Calculated properties

Within hybrid DFT (HSE06), NbCoNiSi2 (I-4m2) (remark: doubtful) is found to have an elastic stiffness coefficient c44 of 103.9 GPa, a Hill-averaged Poisson ratio of 0.287, a longitudinal sound velocity vl (polycrystalline) of 6.865 km s⁻¹, a S-wave velocity of the polycrystalline material of 3.752 km s⁻¹ and a ΘD (elastic) of 531.4 K.

Within rigid-ion Morse (force field), trigonal MgZn2BaSi2O8 (P-3) is found to have an elastic stiffness coefficient c44 of 47.69 GPa, a Hill-averaged Poisson ratio of 0.306, a longitudinal sound velocity vl (polycrystalline) of 6.165 km s⁻¹, a S-wave velocity of the polycrystalline material of 3.257 km s⁻¹ and a ΘD (elastic) of 475.8 K.

Within PET-OMAD-S (machine-learned potential), hexagonal Hf2ZrB6 (P6/mmm) is found to have an elastic stiffness coefficient c44 of 224.0 GPa, a Hill-averaged Poisson ratio of 0.151, a longitudinal sound velocity vl (polycrystalline) of 7.256 km s⁻¹, a S-wave velocity of the polycrystalline material of 4.651 km s⁻¹ and a ΘD (elastic) of 709.2 K.

Within MACE-MPA-0 (machine-learned potential), tetragonal Pd4Ti (I4/m) is found to have an elastic stiffness coefficient c44 of 86.31 GPa, a Hill-averaged Poisson ratio of 0.353, a longitudinal sound velocity vl (polycrystalline) of 4.750 km s⁻¹, a S-wave velocity of the polycrystalline material of 2.265 km s⁻¹ and a ΘD (elastic) of 305.6 K.

Within PET-OMat-S (machine-learned potential), rhombohedral Ag2Sc2C (R-3m) is found to have an elastic stiffness coefficient c44 of 32.65 GPa, a Hill-averaged Poisson ratio of 0.314, a longitudinal sound velocity vl (polycrystalline) of 4.596 km s⁻¹, a S-wave velocity of the polycrystalline material of 2.394 km s⁻¹ and a ΘD (elastic) of 306.2 K.

trigonal PbLi2F6 (P-31m) was studied in SevenNet-l3i5 (machine-learned potential), where its elastic stiffness coefficient c44 equals 33.39 GPa, its Hill-averaged Poisson ratio equals 0.261, its longitudinal sound velocity vl (polycrystalline) equals 4.072 km s⁻¹, its S-wave velocity of the polycrystalline material equals 2.317 km s⁻¹ and its ΘD (elastic) equals 335.3 K.

Within MACE-MPA-0 (machine-learned potential), rhombohedral CoRu3Nb2 (R-3m) is found to have an elastic stiffness coefficient c44 of 46.23 GPa, a Hill-averaged Poisson ratio of 0.397, a longitudinal sound velocity vl (polycrystalline) of 5.439 km s⁻¹, a S-wave velocity of the polycrystalline material of 2.245 km s⁻¹ and a ΘD (elastic) of 308.3 K.

trigonal Al5GaPAs5 (P3m1) was studied in GFN1-xTB (tight binding), where its elastic stiffness coefficient c44 equals 24.02 GPa, its Hill-averaged Poisson ratio equals 0.303, its HV (empirical estimate) equals 4.538 GPa, its longitudinal sound velocity vl (polycrystalline) equals 5.250 km s⁻¹, its S-wave velocity of the polycrystalline material equals 2.793 km s⁻¹ and its ΘD (elastic) equals 332.0 K.

Within PET-OMAD-S (machine-learned potential), tetragonal MgGeAs2 (I-42d) is found to have an elastic stiffness coefficient c44 of 32.49 GPa, a Hill-averaged Poisson ratio of 0.305, a longitudinal sound velocity vl (polycrystalline) of 4.593 km s⁻¹, a S-wave velocity of the polycrystalline material of 2.431 km s⁻¹ and a ΘD (elastic) of 278.0 K.

Within PET-MAD-S 1.6 (machine-learned potential), Sc4YAl3N8 (R3m) is found to have an elastic stiffness coefficient c44 of 149.5 GPa, a Hill-averaged Poisson ratio of 0.207, a longitudinal sound velocity vl (polycrystalline) of 9.528 km s⁻¹, a S-wave velocity of the polycrystalline material of 5.793 km s⁻¹ and a ΘD (elastic) of 869.4 K.

Within PET-OMat-S (machine-learned potential), tetragonal Al2Ga4P3As3 (P-4m2) is found to have an elastic stiffness coefficient c44 of 54.98 GPa, a Hill-averaged Poisson ratio of 0.241, a HV (empirical estimate) of 6.513 GPa, a longitudinal sound velocity vl (polycrystalline) of 5.586 km s⁻¹, a S-wave velocity of the polycrystalline material of 3.264 km s⁻¹ and a ΘD (elastic) of 383.2 K.

Within DFT (PBEsol), tetragonal ScAsO4 (I4_1/a) is found to have an elastic stiffness coefficient c44 of 58.68 GPa, a largest normal-mode wavenumber at the simulation cell's Brillouin-zone center of 783.0 cm⁻¹, a Hill-averaged Poisson ratio of 0.307, a longitudinal sound velocity vl (polycrystalline) of 7.458 km s⁻¹, a S-wave velocity of the polycrystalline material of 3.936 km s⁻¹ and a ΘD (elastic) of 603.5 K.

Within MACE-MPA-0 (machine-learned potential), tetragonal Sn2NiRuTa2 (I-42d) is found to have an elastic stiffness coefficient c44 of 49.44 GPa, a Hill-averaged Poisson ratio of 0.361, a longitudinal sound velocity vl (polycrystalline) of 4.819 km s⁻¹, a S-wave velocity of the polycrystalline material of 2.247 km s⁻¹ and a ΘD (elastic) of 283.4 K.

Within MACE-MPA-0 (machine-learned potential), Hg2SiSe4 (I-4) is found to have an elastic stiffness coefficient c44 of 17.55 GPa, a largest normal-mode wavenumber at the simulation cell's Brillouin-zone center of 364.0 cm⁻¹, a Hill-averaged Poisson ratio of 0.285, a longitudinal sound velocity vl (polycrystalline) of 2.804 km s⁻¹, a S-wave velocity of the polycrystalline material of 1.537 km s⁻¹ and a ΘD (elastic) of 168.3 K.

Within DFT (PBEsol), hexagonal CuZr6Si2 (P-62m) is found to have an elastic stiffness coefficient c44 of 65.51 GPa, a Hill-averaged Poisson ratio of 0.309, a longitudinal sound velocity vl (polycrystalline) of 5.585 km s⁻¹, a S-wave velocity of the polycrystalline material of 2.938 km s⁻¹ and a ΘD (elastic) of 366.5 K.

Zr2CrFe3 (R-3m) was studied in SevenNet-0 (machine-learned potential) (remark: not the ground state), where its elastic stiffness coefficient c44 equals 40.45 GPa, its largest normal-mode wavenumber at the simulation cell's Brillouin-zone center equals 300.8 cm⁻¹, its Hill-averaged Poisson ratio equals 0.351, its longitudinal sound velocity vl (polycrystalline) equals 5.064 km s⁻¹, its S-wave velocity of the polycrystalline material equals 2.429 km s⁻¹ and its ΘD (elastic) equals 332.6 K.

Within MACE-MPA-0 (machine-learned potential), tetragonal Pd5Fe4 (I4/mmm) (remark: doubtful: the cell is unstable against strain in DFT) is found to have an elastic stiffness coefficient c44 of 95.39 GPa, a Hill-averaged Poisson ratio of 0.323, a longitudinal sound velocity vl (polycrystalline) of 5.040 km s⁻¹, a S-wave velocity of the polycrystalline material of 2.579 km s⁻¹ and a ΘD (elastic) of 355.3 K.

Within DFT (PBEsol), trigonal HgCd3S2Te2 (P3m1) is found to have an elastic stiffness coefficient c44 of 11.61 GPa, a Hill-averaged Poisson ratio of 0.367, a longitudinal sound velocity vl (polycrystalline) of 3.321 km s⁻¹, a S-wave velocity of the polycrystalline material of 1.523 km s⁻¹ and a ΘD (elastic) of 165.7 K.

rhombohedral Cd7Se6Te (R3m) was studied in MACE-MPA-0 (machine-learned potential), where its elastic stiffness coefficient c44 equals 11.18 GPa, its Hill-averaged Poisson ratio equals 0.349, its longitudinal sound velocity vl (polycrystalline) equals 3.240 km s⁻¹, its S-wave velocity of the polycrystalline material equals 1.560 km s⁻¹ and its ΘD (elastic) equals 165.9 K.

Within PET-OMAD-S (machine-learned potential), tetragonal Mg5Se2Te3 (I-4m2) is found to have an elastic stiffness coefficient c44 of 16.76 GPa, a Hill-averaged Poisson ratio of 0.362, a longitudinal sound velocity vl (polycrystalline) of 3.864 km s⁻¹, a S-wave velocity of the polycrystalline material of 1.798 km s⁻¹ and a ΘD (elastic) of 193.4 K.

rhombohedral Sn2GeSe6 (R-3) was studied in rVV10, where its elastic stiffness coefficient c44 equals 7.30 GPa and its Hill-averaged Poisson ratio equals 0.314.

rhombohedral Mn3CaO6 (R3) was studied in PET-OMat-S (machine-learned potential), where its elastic stiffness coefficient c44 equals 57.48 GPa, its Hill-averaged Poisson ratio equals 0.305, its longitudinal sound velocity vl (polycrystalline) equals 7.020 km s⁻¹, its S-wave velocity of the polycrystalline material equals 3.718 km s⁻¹ and its ΘD (elastic) equals 550.4 K.

hexagonal AlHf4AsN2 (P-6m2) was studied in PET-MAD-S 1.6 (machine-learned potential), where its elastic stiffness coefficient c44 equals 145.3 GPa, its Hill-averaged Poisson ratio equals 0.203, its longitudinal sound velocity vl (polycrystalline) equals 5.221 km s⁻¹, its S-wave velocity of the polycrystalline material equals 3.186 km s⁻¹ and its ΘD (elastic) equals 420.2 K.

tetragonal RhMo2Ti2 (I4/mmm) was studied in PET-OMat-S (machine-learned potential), where its elastic stiffness coefficient c44 equals 78.59 GPa, its Hill-averaged Poisson ratio equals 0.309, its longitudinal sound velocity vl (polycrystalline) equals 6.033 km s⁻¹, its S-wave velocity of the polycrystalline material equals 3.174 km s⁻¹ and its ΘD (elastic) equals 424.1 K.

hexagonal Zn3Pt2La (P6/mmm) was studied in PET-MAD-S 1.6 (machine-learned potential), where its elastic stiffness coefficient c44 equals 56.20 GPa, its Hill-averaged Poisson ratio equals 0.315, its longitudinal sound velocity vl (polycrystalline) equals 4.070 km s⁻¹, its S-wave velocity of the polycrystalline material equals 2.115 km s⁻¹ and its ΘD (elastic) equals 268.4 K.

rhombohedral LaCaPTe (R3m) was studied in PET-OMAD-S (machine-learned potential), where its elastic stiffness coefficient c44 equals 37.32 GPa, its Hill-averaged Poisson ratio equals 0.285, its longitudinal sound velocity vl (polycrystalline) equals 4.435 km s⁻¹, its S-wave velocity of the polycrystalline material equals 2.433 km s⁻¹ and its ΘD (elastic) equals 262.9 K.

AcCuTeO6 (P312) was studied in DFT (PBEsol), where its elastic stiffness coefficient c44 equals 56.90 GPa, its highest spin magnetic moment among all atomic sites equals 0.930 μB, its Hill-averaged Poisson ratio equals 0.330, its longitudinal sound velocity vl (polycrystalline) equals 5.323 km s⁻¹, its S-wave velocity of the polycrystalline material equals 2.682 km s⁻¹ and its ΘD (elastic) equals 373.0 K.

tetragonal SnCdCuAgSe4 (I-4) was studied in PET-OMat-S (machine-learned potential), where its elastic stiffness coefficient c44 equals 23.85 GPa, its Hill-averaged Poisson ratio equals 0.346, its longitudinal sound velocity vl (polycrystalline) equals 3.591 km s⁻¹, its S-wave velocity of the polycrystalline material equals 1.742 km s⁻¹ and its ΘD (elastic) equals 194.2 K.

hexagonal Be (P6_3/mmc) was studied in PET-OMAD-S (machine-learned potential), where its elastic stiffness coefficient c44 equals 147.9 GPa, its Hill-averaged Poisson ratio equals 0.092, its longitudinal sound velocity vl (polycrystalline) equals 12.47 km s⁻¹, its S-wave velocity of the polycrystalline material equals 8.359 km s⁻¹ and its ΘD (elastic) equals 1370 K. In the lab, it shows a C44 of 162.5 GPa (hcp, single crystal), a Poisson's ratio of 0.08, a longitudinal speed of sound of 12678 m/s (hcp, polycrystal), a transverse speed of sound of 8.88 km/s (polycrystal, 295 K) and a Debye temperature of 1440 K (compiled low-temperature limit).

hexagonal Nb2Hf (P-6m2) was studied in rev-vdW-DF2, where its elastic stiffness coefficient c44 equals -3.83 GPa.

Within MACE-MPA-0 (machine-learned potential), Ti6Al2O (P-3m1) (remark: doubtful: the cell is unstable against strain in DFT) is found to have an elastic stiffness coefficient c44 of 81.48 GPa, a Hill-averaged Poisson ratio of 0.298, a longitudinal sound velocity vl (polycrystalline) of 7.588 km s⁻¹, a S-wave velocity of the polycrystalline material of 4.068 km s⁻¹ and a ΘD (elastic) of 547.6 K.

Li2NaAuO (P4/mmm) was studied in MACE-MPA-0 (machine-learned potential), where its elastic stiffness coefficient c44 equals 23.67 GPa, its Hill-averaged Poisson ratio equals 0.254, its longitudinal sound velocity vl (polycrystalline) equals 3.882 km s⁻¹, its S-wave velocity of the polycrystalline material equals 2.229 km s⁻¹ and its ΘD (elastic) equals 298.5 K.